Compound  Symmetry  System  experimental value  Theory  Remark  Result
ordered Si0.5Sn0.5  P63mc, No. 186  (0001)-plane biaxial strain: -0.5%  -  DFT-LDA  without LO-TO splitting  highest zone-center phonon 353 cm⁻¹
VNb2ScB4  P1, No. 1  P1 chemical order, 59% hetero-pairs  -  revPBE  -  density of states within about 0.4 eV of the Fermi level 0.427 states/eV per atom
NbLiO3  R3m, No. 160  -  NbLiO3 (R3c): volume = 10.62 Å³/atom (300 K, diffraction)  AM05  -  volume 12.4 Å³ per atom
Cd4Zn2S5Te  P3m1  at 2 GPa  -  Stillinger-Weber (force field)  without LO-TO splitting  highest zone-center phonon 455 cm⁻¹
S  P3221, No. 154  -  S (Fddd): volume = 25.76 Å³/atom (298 K, diffraction)  vdW-DF  -  volume 26.1 Å³ per atom
ZnGeAs2  P-4m2, No. 115  -  -  DFT-LDA  -  bulk modulus 72 GPa
AlCuTa2  Pmmm, No. 47  -  -  PET-OMat-S (machine-learned potential)  without LO-TO splitting  highest zone-center phonon 337 cm⁻¹
ordered Ga0.75Al0.25N  P3m1, No. 156  -  -  DFT (PBE)  -  volume 11.5 Å³ per atom
Sb2S3  Pnma, No. 62  +1.5% [010] uniaxial strain  -  r2SCAN+D3(BJ)  -  energy relative to the unstrained cell 1.411 meV/atom; uniaxial stress, positive in tension 1.206 GPa
double perovskite MoCaBa2O6  -  -  volume = 14.71 Å³/atom (diffraction)  PBE+U  -  volume 15.3 Å³ per atom
SnSi3Ge4  Pmm2  -  -  GFN1-xTB (tight binding)  -  calculated band gap 0.16 eV
GeF2  P212121, No. 19  (100)-plane biaxial strain: -1%  unstrained GeF2 (P212121): volume = 16.73 Å³/atom (diffraction)  rev-vdW-DF2  -  volume 15.7 Å³ per atom
NiPt2Fe  Cmmm, No. 65  (001)-plane biaxial strain: -1%  -  DFT (PBEsol)  -  longest distance from Fe to its first shell of neighbours 2.721 Å; strain normal to the (001) plane 0.905 %
Na3SbS3  R3c, No. 161  4 GPa  -  HSE06@PBE  doubtful: the step to a band edge, which was taken from another method's bands, may not hold here  calculated band gap 3.08 eV
AlGa3N2As2  P-4m2, No. 115  -  -  SevenNet-l3i5 (machine-learned potential)  doubtful: it relaxed to a cell whose proportions differ from the given one's by over 8%  volume 16.4 Å³ per atom
MoVTe4  -  isolated sheet  -  DFT (PBE)  doubtful  work function 4.76 eV
GaCuAsCl  Cc, No. 9  -1.5% [010] uniaxial strain  -  MACE-MPA-0 (machine-learned potential)  -  energy relative to the unstrained cell 0.434 meV/atom; uniaxial stress, positive in tension -0.396 GPa
HfSn2GeSi2N8  Cm, No. 8  -1.6% [001] uniaxial strain  -  SevenNet-0+D3(BJ) (machine-learned potential)  -  energy relative to the unstrained cell 2.614 meV/atom; uniaxial stress, positive in tension -4.795 GPa
Mg3ZnO4  Cmmm  -  -  r2SCAN meta-GGA  -  volume 9.4 Å³ per atom
bct Sn  I4/mmm  started as Immm  -  GFN1-xTB (tight binding)  -  energy relative to the β-tin structure -495.3 meV/atom
Ni2Ge  P63/mmc, No. 194  1.5 GPa  -  r2SCAN meta-GGA  -  change in volume -0.748 %
MoHf3N4  Imm2, No. 44  -  -  PET-OMat-S (machine-learned potential)  without LO-TO splitting  highest zone-center phonon 629 cm⁻¹
Y4MgZnSe8  F-43m  at 0.5 GPa  -  AM05  -  volume 27.2 Å³ per atom
AlGa2In2N5  C2221, No. 20  +1% [010] uniaxial strain  -  AM05  -  hole mass (harmonic mean over directions) 0.270 m_e
In3AlN2Sb2  Pmm2  -2.4% uniaxial strain along [010]  -  PET-MAD-S 1.6 (machine-learned potential)  -  energy relative to the unstrained cell 2.333 meV/atom; uniaxial stress, positive in tension -1.380 GPa
ZrHfSe3Te  -  sheet  -  r2SCAN meta-GGA  -  calculated band gap 0.00 eV
VInCa2O5  Ima2, No. 46  -  -  r2SCAN meta-GGA  -  largest spin moment on one atom 1.800 μB
AlCrHfC  P63mc, No. 186  -  -  PET-OMat-S (machine-learned potential)  -  elastic constant C44 118.9 GPa; Poisson's ratio (Hill average) 0.205; longitudinal speed of sound in a polycrystal 5.913 km/s; transverse speed of sound in a polycrystal 3.603 km/s; elastic Debye temperature 492.9 K
Sn3S2Se  C2/c, No. 15  -  -  SevenNet-0 (machine-learned potential)  -  formation energy -0.42 eV per atom
ZrO2  P42/nmc  -  volume = 11.16 Å³/atom (diffraction)  SevenNet-l3i5 (machine-learned potential)  -  volume 11.7 Å³ per atom
Ag3PS4  Pmn21, No. 31  (001)-plane biaxial strain: +1.2%  Ag3PS4 (Pmn21): a = 7.638, b = 6.853, c = 6.498 Å (single crystal, 296 K, single-crystal XRD, on the paper's own axes)  r2SCAN meta-GGA  -  lattice constant a 7.709 Å; lattice constant b 7.016 Å; lattice constant c 6.361 Å; density 4.660 g/cm³; mean distance to the nearest neighbour 2.234 Å; shortest distance from P to its first shell of neighbours 2.045 Å
Ag3Au  Cmmm, No. 65  +1.2% shear deformation between [010] and [100]  -  DFT (PBE)  -  density of states within about 0.2 eV of the Fermi level 0.292 states/eV per atom; energy relative to the unstrained cell 0.245 meV/atom; shear stress 0.429 GPa